Formula  Space group  Case  Functional  Result  experiment
double perovskite Sr2IrCoO6  I4/m  -  optB88-vdW  density of states within about 0.2 eV of the Fermi energy 0.565 states/eV per atom; spin polarization P close to the Fermi level -39.11 %; highest spin moment of any atom 2.730 μB  -
KLaHfTiO6  F-43m  -  revPBE  calculated lowest direct bandgap 2.459 eV  -
WZ gallium monoarsenide  -  under uniaxial strain of +1.2% in the [0001] direction  MS2  V/N 23.2 Å^3/atom  unstrained GaAs (F-43m): volume 22.59 Å³/atom (diffraction)
FeCoPtNi  Pmmm  -  WC  density of states within about 0.2 eV of the Fermi energy 0.709 states/eV per atom; spin polarization P close to the Fermi level -51.84 %; highest spin moment of any atom 2.850 μB  -